DFT results

HfCuKSe$_3$ (space group P2$_1$/m)
functional: hybrid DFT (HSE06)
calculated bandgap energy: 1.08 eV
experimental value: band gap = 1.3 eV (powder, diffuse reflectance)

Al(OH)F2 (space group Cc)
functional: DFT (r2SCAN)
volume per atom: 8.6 Å³/atom

Ni2In-type GaPtMn
functional: DFT (r2SCAN)
formation energy from the elements: -0.66 eV atom⁻¹

tetragonal dimanganese antimonide (space group P4/nmm), double counting: fixed, kelvin: 600
functional: PBEsol+DMFT at 600 K with a fixed double counting, paramagnetic
gap in the paramagnetic DMFT spectral function: 0.0 eV
max. long-lived local moment m$_z$ (DMFT, PM phase): 3.7 Bohr magnetons
maximum instantaneous local moment along a single axis (DMFT): 3.82 Bohr magnetons

Ba$_2$TlSbO$_6$ (space group Fm$\bar{3}$m), species: O2, start: crystal
functional: DFT (PBE)
energy cost of O$_2$ loss: 1.74 eV per molecule
first-stage gravimetric O$_2$ release capacity: 2.3 %

MoNbN (space group P4/nmm)
functional: DFT (r2SCAN)
bulk modulus B: 304 GPa

CrInFe$_2$Se$_6$ (space group P2$_1$/m)
functional: DFT (r2SCAN)
remark: the magnetic order is undecided
net magnetic moment μ: 0.30 Bohr magnetons per atom

NdLiS$_2$ (space group R$\bar{3}$m)
functional: DFT (r2SCAN)
volume per atom: 22.2 Å³/atom

Ge3HS5Cl (space group P1)
functional: r2SCAN+D4
ρ$_{calc}$: 2.68 g/cm^3
energy above the convex hull of competing phases: 32 meV per atom

K3P (space group P63/mmc)
functional: LAK
ρ$_{calc}$: 1.80 g/cm^3
energy above the convex hull of competing phases: -39 meV per atom

Zn$_3$Pr (space group Pnma)
functional: DFT (PBE)
remark: 4f moments left out
net magnetic moment μ: 0.00 Bohr magnetons per atom

CoCrO$_5$P (space group C2/c), double counting: following, kelvin: 600
functional: PBEsol+DMFT at 600 K
minimum of the magnetic-ion character at the VBM and at the CBM (DMFT, 0 if gapless or if the gap is set by a wide band): 51 %